DFT results

Formula  Symmetry  Case  expt.  Theory  Remark  Result
Hf₂V₂C₃ (hafnium vanadium carbide)  C2/m  (311̄) facet  -  r2SCAN  -  specific surface energy 2.12 J m-2
CaIrB (calcium iridium boride)  Cmce  -  -  r2SCAN  -  current spin polarization (I_maj − I_min)/(I_maj + I_min) 0.00 %; minimum plasma frequency over all directions 1.33 eV; largest principal plasma frequency 3.64 eV; ρλ product 29.4 10⁻¹⁶ Ω m²; best-axis resistivity scaling figure of merit ρ_0 × λ 19.7 10⁻¹⁶ Ω m²; resistivity–mean free path product along the least favorable axis 94.0 10⁻¹⁶ Ω m²
AgGa5S8  P-42m  temperature: 300, mass of: Ag, mass: 63.5  -  Boltzmann equation in r²SCAN, with Ag's mass set to 63.5  -  average lattice thermal conductivity at 300 K (BTE, r2SCAN) with the atomic mass of one element changed 4.74 W/(m·K); mean phonon thermal conductivity of the isotopically pure crystal at 300 K from the Boltzmann transport equation in r2SCAN, with the mass of one element altered 4.79 W/(m·K); average phonon linewidth-to-frequency ratio at 300 K from the r2SCAN Boltzmann transport equation with the mass of one element modified 1.72 %; off-diagonal share of the phonon thermal conductivity at 300 K from r2SCAN Boltzmann transport with one atomic species assigned a different mass 3.36 %; r2SCAN BTE 4ph share of heat-carrying phonon scattering at T = 300 K with mass substitution on one element 16.0 %; Λ_50 at 300 K (phonon BTE, r2SCAN, mass of one element changed) 57.0 nm
zircon-type yttrium orthoarsenate  -  -  -  r²SCAN's bands fitted to HSE06's (with spin-orbit coupling)  -  HSE06 band gap of the underlying bands, including spin–orbit coupling 6.09 eV
Ti₅BSb₃  P6₃/mcm  -  -  Eliashberg theory (on r²SCAN's linear response, with PBEsol's spin-orbit correction)  -  linear specific heat coefficient γ_el (r2SCAN, incl. any SOC correction) 8.76 mJ/(mol K²); T_c (anisotropic Eliashberg, r2SCAN, any SOC correction included) 0.0 K; λ_ep 0.20; isotropic Eliashberg T_c 0.0 K; λ_ep⟨(ħω)²⟩ in r²SCAN, including any correction for spin–orbit coupling 178 meV²; logarithmic moment ω_log of the Eliashberg spectral function at the r2SCAN level, after any spin-orbit correction 23.9 meV
LaPt₃Si (lanthanum platinum silicide)  P4mm  -  -  r2SCAN  -  net magnetic moment μ 0.00 μB/atom
CuCrSbO₆  P4₂nm  -  -  r²SCAN+U  -  lowest energy among non-FM spin configurations, referenced to FM -91 meV per magnetic atom
9R-barium manganese trioxide  -  -  -  Boltzmann equation in r²SCAN+U  without scattering by spins  ratio of κ_ph along the most conductive direction to that along the least conductive (300 K, Boltzmann equation, r²SCAN+U) 1.20; r2SCAN+U phonon thermal conductivity at 300 K in the direction of poorest heat conduction 5.92 W/(m·K); orientation-averaged phonon thermal conductivity at T = 300 K from r²SCAN+U Boltzmann transport calculations 6.32 W/(m·K)
SrAg intermetallic  Cmcm  -  SrAg (Pnma): volume 31.64 Å³/atom (diffraction)  revTPSS  -  V/N 31.0 Å³ per atom
lithium hexafluoroniobate  R3̄  -  -  DD-RSH-CAM with spin-orbit coupling  -  calculated DD-RSH-CAM minimum direct gap minus fundamental gap 0.04 eV
AlSiCN  Pca2₁  -  -  HSE06  -  calculated band gap 4.29 eV
CoAl₆ intermetallic  Cmcm  (111) facet, spin polarization neglected  -  r²SCAN+rVV10  -  work function Φ 4.21 eV
CuGa3As2Te2  C2  -  -  HSE06  -  calculated direct band gap 0.93 eV
ZrSnO4  Cmmm  temperature: 300  -  Boltzmann equation in the hybrid HSE06  -  HSE06-BTE ⟨κ_l⟩ at 300 K 30.45 W/(m·K); LTC in the most thermally resistive direction at 300 K from the phonon Boltzmann equation at the HSE06 level 24.85 W/(m·K); anisotropy factor κ_lat(max)/κ_lat(min) at T = 300 K from the BTE with the HSE06 hybrid functional 1.62; mode-averaged relative phonon linewidth ⟨Γ/ω⟩ (HSE06 + BTE, 300 K) 1.26 %; coherence (tunnelling) conductivity normalised to total κ_L at 300 K (HSE06 + BTE) 0.99 %
rock-salt mercury(II) sulfide  Fm3̄m  -  HgS (cinnabar, P3121): density 8.09 g/cm³; HgS (phase not stated): cohesive energy 391 kJ/mol (heats of formation)  r2SCAN  -  density ρ 9.20 g/cc; energy relative to the most stable decomposition products 179 meV atom⁻¹; E_coh 1.77 eV/atom; DOS at the Fermi level 0.51 per eV per atom
MgAl2GeN4  Pmn21  -  -  Meep, on r²SCAN with the gap of HSE06  -  metalens zone efficiency at 365 nm 67 %
NaHgF₃ (sodium mercury fluoride)  R3c  (112̄0) facet  -  r²SCAN+rVV10  -  ionisation energy 7.57 eV
RbLiCdSe₂ (rubidium lithium cadmium selenide)  I4̄m2  -  -  r2SCAN  -  aa component of the lattice thermal conductivity tensor at 300 K (BTE with r2SCAN force constants) 1.36 W/(m·K); r2SCAN lattice thermal conductivity κ_L in the b direction at 300 K from the phonon Boltzmann equation 1.36 W/(m·K); c-axis lattice thermal conductivity at 300 K from the Boltzmann transport equation with r2SCAN 0.67 W/(m·K); mean free path above which phonons carry half of the heat at 300 K (Boltzmann transport, r²SCAN) 14.5 nm; average LTC at 300 K excluding isotope scattering, from r2SCAN Boltzmann transport calculations 1.14 W/(m·K); four-phonon (4ph) share of scattering among the phonons responsible for heat transport at 300 K from the Peierls–Boltzmann equation in r2SCAN 25.1 %
RbOs₂O₆ beta-pyrochlore  -  wavelength: 633, thickness: 10  -  PBEsol, from the optical spectrum  -  Drude plasma frequency 2.48 eV
infinite-layer barium cuprate  -  -  -  r2SCAN  -  formation energy from the elements -1.80 eV/atom
Ba₂CaCoCr₂F₁₄  C2/c  -  -  Boltzmann equation in r²SCAN+U  -  relative contribution of phonon coherences to the lattice thermal conductivity at 300 K (BTE, r2SCAN+U) 36.57 %; mode-averaged phonon linewidth normalized by frequency at 300 K in r2SCAN with a Hubbard U correction 4.0 %
clinopyroxene magnesium metagermanate  -  -  -  strained cells' stresses (r²SCAN+rVV10)  -  longitudinal modulus used as AMSET input 234 GPa
LiPt₇ intermetallic  Fm3̄m  -  -  r2SCAN  -  formation energy from the elements -0.27 eV/atom
Mg₂MnGa₃ intermetallic  Cmcm  -  -  r2SCAN  -  V/N 16.9 Å³ per atom
CaBe₂Se₃ (calcium beryllium selenide)  Cc  (331̄) facet  -  r2SCAN  -  specific surface energy 0.41 J m-2
BiSc4Te3  R-3m  -  -  r2SCAN  -  mean interband contribution to Im ε between 800 and 2500 nm 7.1; average C_abs/V of a small sphere in water (λ = 700–1350 nm) 15.0 μm² per μm³; average C_abs/V of a small sphere in water (λ = 400–700 nm) 16.1 μm² per μm³
TbCu2Al3  P6/mmm  -  -  r2SCAN  -  V/N 16.4 Å³ per atom
Sr₃Ga₄O₉ (strontium gallium oxide)  P1̄  -  -  r2SCAN  -  V/N 15.1 Å³ per atom
Pd₅AlSb (palladium aluminum antimonide)  P4/mmm  (100) facet  -  r2SCAN  -  specific surface energy 1.31 J m-2
NiAs-type titanium monoantimonide(112̄3)  P6₃/mmc  -  -  r2SCAN  -  work function Φ 4.32 eV
MgSe2O5  Pbcn  -  -  r2SCAN  -  formation energy from the elements -1.42 eV/atom
chalcopyrite copper aluminium ditelluride  -  -  -  HSE06+D3  -  formation energy from the elements -0.41 eV/atom